First-principles data

## Ag2SnSTeSe (space group Cc)
PBEsol results
incompressibility: 50 GPa

## Be2Si2P3Sb (space group C2)
SCAN+rVV10 results
calculated energy band gap: 0.94 eV

## LiCu2SbS4 (space group I-42m)
WC results
volume per atom: 19.8 A^3/atom

## CsCuC2 (space group P4/mmm)
PBEsol results
remark: without LO-TO splitting
highest-frequency Γ mode without LO–TO splitting: 1954 1/cm
measured: CsCuC2 (P42/mmc): highest zone-centre phonon = 1945 cm⁻¹ (powder, Raman)

## InAl3N3As (space group P3m1)
optB88-vdW results
density of electronic states g(E) within roughly 0.2 eV on either side of the Fermi level: 0.114 states/eV per atom

## In2Al4P5Bi (space group P3m1)
PBEsol results
lowest q = 0 optical phonon frequency ν_opt (minus sign if imaginary): 24.41 1/cm

## NbMoRuC (space group P-6m2)
SCAN+rVV10 results
E_form: -0.18 eV atom⁻¹

## LuTiSbO6 (space group P312)
vdW-DF2 results
E_form: -2.84 eV atom⁻¹

## Ag (space group Fm-3m), ε_biax = +3% in the (111) plane, all other strains zero
optB88-vdW results
density of electronic states g(E) within roughly 0.2 eV on either side of the Fermi level: 0.277 states/eV per atom
⟨v_F⟩: 14.17 10⁵ m/s
polarization-averaged intraband plasma energy: 8.935 eV
Drude ħω_p (ab-plane component): 8.903 eV
c-axis Drude plasma frequency: 9.000 eV
mean ρ_0 × λ over crystal directions: 8.978 10⁻¹⁶ Ω m²
measured: unstrained Ag (Fm-3m): plasma energy = 9.1 eV (300 K, infrared Drude fit), plasma energy = 9.2 eV (optical constants), plasma energy = 9.12 eV (Drude model)

## KScZr2O6 (space group Imm2)
r2SCAN results
E_form: -3.39 eV atom⁻¹

## ordered In0.4Ga0.6As0.4Sb0.6 (space group R3m), -1% (10-10) biaxial strain
PET-OMAD-S (machine-learned potential) results
strain energy: 1.726 meV atom⁻¹
average in-plane stress (σ_xx + σ_yy)/2 (tensile > 0): -0.963 GPa

## HfNbGe2 (space group Imm2), same cell size and shape as HfMoGe2
MS-PBEl results
calculated energy band gap: 0.00 eV